Simulation summary

CdMg4O5 (I-4m2), +2.25% shear strain between [001] and [100] by r²SCAN -> frequency of the lowest Γ-point optical mode (negative values denote imaginary frequencies) 78.17 1/cm, ε∞ (isotropic average) 3.245, orientationally averaged refractive index in the long-wavelength limit 1.802
TaCr2 (Fd-3m), +2% uniaxial strain along [111] by PET-OMAD-S (machine-learned potential) (remark: without LO-TO splitting) -> highest optical phonon frequency at Γ 371 1/cm
CaCrO4 (I41/amd), at 5 GPa by LDA -> calculated smallest valence-to-conduction band gap at the same k-point 2.206 eV
HfTi2SiC4 (P3m1, trigonal) by GGA-PBEsol -> me* 0.60 m₀
MgZn4Se5 (I-4m2, tetragonal) by HSE06 -> calculated smallest valence-to-conduction band gap at the same k-point 2.602 eV, hole effective mass (harmonic mean over directions) 0.346 m₀
HgPb3S3Se (R3m, rhombohedral) by r²SCAN -> mass density 8.037 g/cc, mean nearest-neighbor separation 2.926 Å, unit-cell edge length a 4.193 Å, lattice parameter c 40.60 Å, average Hg-site bond length (6 nearest neighbors) 2.828 Å
Ru7Rh (Fm-3m, cubic) by HSE12s+SOC -> density of states within about 0.2 eV of the Fermi energy 0.818 states/eV per atom
TiSi3C4 (P-4m2) by GFN1-xTB (tight binding) -> hole effective mass (harmonic mean over directions) 1.222 m₀, Hill shear modulus 85.63 GPa, Young's modulus E in the Hill approximation 222.5 GPa, second-order elastic constant C11 362.7 GPa, second-order elastic constant C12 75.38 GPa
VNO2F6 (Cmmm, orthorhombic), at 4 GPa by optPBE-vdW -> volume 11.3 Å3/atom
Ba2BiTaO6 (C2/m, monoclinic), +2% uniaxial strain along [001] by BEEF-vdW -> calculated smallest valence-to-conduction band gap at the same k-point 2.565 eV; vs expt.: Ba2BiTaO6 (R-3): band gap 3.2 eV (film, 40 nm, optical absorption)
SiGe (R-3m, rhombohedral), +3% biaxial strain in the (11-20) plane, other dimensions held by Tersoff (force field) -> E_strain 23.62 meV per atom, mean in-plane stress (negative in compression) 5.551 GPa
MoRu3 (Pmm2, orthorhombic) by MACE-MPA-0 (machine-learned potential) -> heat of formation -0.02 eV per atom
In3GaN2As2 (Cm, monoclinic) by GGA-PBEsol -> bulk modulus 88 GPa
Be2Mg2SeTe3 (P-4m2) by GGA-PBEsol -> volume 25.7 Å3/atom
PdAu4Sn (C2/m, monoclinic) by GGA-PBEsol -> calculated band gap 0.00 eV
CdGa4Bi4S (R3m, rhombohedral) by GGA-PBEsol -> volume 30.3 Å3/atom
BeZn3Se3Te (R3m, rhombohedral) by GGA-PBEsol (remark: doubtful) -> ε∞ (isotropic average) 7.569, orientationally averaged refractive index in the long-wavelength limit 2.751
SrZn5 (P6/mmm, hexagonal) by HSE06 -> frequency of the lowest Γ-point optical mode (negative values denote imaginary frequencies) 54.60 1/cm
Sc6Sn2C (Fm-3m), on the lattice of Sc6Sn2O by r²SCAN -> electron-phonon resistivity at 300 K 49.4 micro-ohm cm
Sr3S2Te (P-3m1, trigonal), on the lattice of Ba3S2Te by PBEsol+D3(BJ) -> calculated smallest valence-to-conduction band gap at the same k-point 1.973 eV
Ag2CdSnBr6 (R3, rhombohedral) by r²SCAN -> heat of formation -0.83 eV per atom
Ga2AlAsSb2 (Imm2, orthorhombic) by TASK -> calculated band gap 1.50 eV
GaAuBi2 (R3m, rhombohedral) by GGA-PBEsol -> volume 31.6 Å3/atom
KCdSbCl6 (P312, trigonal) by RS-DDH -> calculated band gap 5.46 eV